r2SCAN+U predicts that Mn2AsO6 in #136 has a volume of 10 Å³/atom.

DFT-r2SCAN predicts that intermetallic TaAl in #63 has a volume of 17 Å³/atom.

DFT-r2SCAN gives intermetallic CaAcZnGa in #216 a volume of 28 Å³/atom.

DFT-r2SCAN gives intermetallic TiRh5 in #65 a volume of 14 Å³/atom.

DFT-r2SCAN gives bismuth platinum iridium oxide (Bi2PtIrO8) in #10 a volume of 13 Å³/atom.

As measured, Na2ZrGeO5 (P21/c) has a volume of 13.09 Å³/atom (diffraction). DFT-r2SCAN predicts that Na2ZrGeO5 in P21/c has a volume of 13 Å³/atom.

In experiments on BaAg2Sn2 (I4/mmm), the volume is 26.26 Å³/atom (diffraction). DFT-r2SCAN predicts that intermetallic BaAg2Sn2 in #139 has a volume of 27 Å³/atom.

r2SCAN+U predicts that FeP4O12 in #62 has a volume of 13 Å³/atom.

DFT-r2SCAN predicts that intermetallic CaSc3Ru2 in #123 has a volume of 21 Å³/atom.

DFT-r2SCAN gives intermetallic Sr5Pd2 in #15 a volume of 37 Å³/atom.

As measured, LuCo3B2 (P6/mmm) has a volume of 10.77 Å³/atom (diffraction). DFT-r2SCAN gives lutetium cobalt boride (LuCo3B2) in #191 a volume of 10 Å³/atom.

Experiment gives CaNi(AsO4)(OH) (P212121) a volume of 10.97 Å³/atom (diffraction). r2SCAN+U predicts that nickelaustinite (CaNi(AsO4)(OH)) has a volume of 11 Å³/atom.

DFT-r2SCAN predicts that SrCaRu2O8 in P-3m1 has a volume of 18 Å³/atom.

DFT-r2SCAN gives SmCrS3 in Pnma a volume of 19 Å³/atom.

r2SCAN+rVV10 gives intermetallic Ca3PtSn3Bi2 in #189 a volume of 27 Å³/atom.

DFT-r2SCAN predicts that intermetallic Hf2MoNi in #225 has a volume of 17 Å³/atom.

Experiment gives TlAsS2 (P21/c) a volume of 25.86 Å³/atom (diffraction). r2SCAN+rVV10 gives lorandite (TlAsS2) a volume of 26 Å³/atom.

DFT-r2SCAN predicts that intermetallic Sr2Au3Al in #25 has a volume of 26 Å³/atom.

r2SCAN+rVV10 gives CaPaUS6 in P-31c a volume of 27 Å³/atom.

DFT-r2SCAN predicts that TiNiPdZn in I-4m2 has a volume of 13 Å³/atom.

DFT-r2SCAN predicts that lanthanum niobium rhodium arsenide (La2NbRh3As4) in #115 has a volume of 19 Å³/atom.

r2SCAN+rVV10 predicts that intermetallic CaZnBi2 in #129 has a volume of 27 Å³/atom.

r2SCAN+rVV10 predicts that C11H12N6O3 in #9 has a volume of 9 Å³/atom.

r2SCAN+rVV10 gives Rb3AcBi2Se6 in C2/m a volume of 33 Å³/atom.